Computed values

Q: What does r2SCAN+D3(BJ) give for Pt3 Se4 Te2 (P3m1, trigonal) (at p = 0.5 GPa)?
A: The atomic volume is 21.6 Å³ per atom.

Q: What does DFT-r2SCAN give for B1 Ba1 Se3 (P1, triclinic)?
A: The atomic volume is 29.5 Å³ per atom.

Q: What does DFT-HSE06 give for Nb4 Ni1 Pd3 Ta4 (I4mm, tetragonal)?
A: The atomic volume is 16.5 Å³ per atom.

Q: What does DFT-HSE06 give for Al1 Cu1 Rh2 (P4/mmm, tetragonal)?
A: The atomic volume is 12.9 Å³ per atom.

Task: estimate the HISS+SOC result for PtTe (Cmcm).
Answer: atomic volume 21.9 Å³ per atom
Measurements on PtTe (P63/mmc) find a volume of 19.93 Å³/atom (diffraction).

Q: What does DFT-PBEsol give for Ba3 Br1 Pb1 Sb1 Se2 (Immm, orthorhombic)?
A: The atomic volume is 35.8 Å³ per atom.

Q: What does DFT-HSE06 give for Al2 Co3 Mo3 (R32, rhombohedral)?
A: The atomic volume is 13.0 Å³ per atom.

Task: estimate the PET-OMAD-S (machine-learned potential) result for As2 Ga4 P1 Sb1 (Amm2, orthorhombic).
Answer: atomic volume 23.4 Å³ per atom